Simulation summary

GeAsSe (space group Pnna) by r2SCAN+D3(BJ) (remark: doubtful) → hole effective mass mh* harmonically averaged over directions 0.760 m0
InTe (indium monotelluride) (space group C2/m), (010) surface plane, 6.7 Å thick layer by PBEsol → mean nearest-neighbour distance 2.761 Å, slab thickness d between the centres of the outermost atoms 4.861 Å, min. internuclear distance 2.720 Å
AgCuNiSn (space group F-43m), (110) surface, 6.6 Å film by PET-MAD-S 1.6 (machine-learned potential) → specific surface energy 1.05 J m-2
WNbCsO₆ (space group Imma), neutral vacant Cs site, 36 atoms/cell by PBEsol → computed max. energy gap near EF 2.891 eV, computed ε(lowest unoccupied) − ε(highest occupied) 0.000 eV; vs experimental value: undoped WNbCsO6 (alloy, Fd-3m): band gap = 3.5 eV (diffuse reflectance)
(001)-oriented face-centered cubic gold surface, 8.3 Å thick layer by PBEsol → computed Eg 0.00 eV; vs experimental value: bulk Au (Fm-3m): band gap = 0 eV (a metal, no gap)
HfSiC₂ (space group Cm), Sc atom occupying a Hf lattice site (site 4 of 5), with 10% scandium by PBE0 → net μ_spin per cell 1 Bohr magnetons, max. atomic spin moment ms 0.121 Bohr magnetons
(101̄0)-oriented L11 CuNi surface (space group R3̄m), 5.7 Å thick layer by PBEsol → E_vac − EF 4.90 eV
CrTaO₄ (chromium tantalate) (space group I4₁md), (110) surface plane, 4.6 Å thick layer by r2SCAN → computed Eg 1.81 eV; vs experimental value: bulk CrTaO4 (alloy, P42/mnm): band gap = 2.82 eV (UV-vis diffuse reflectance)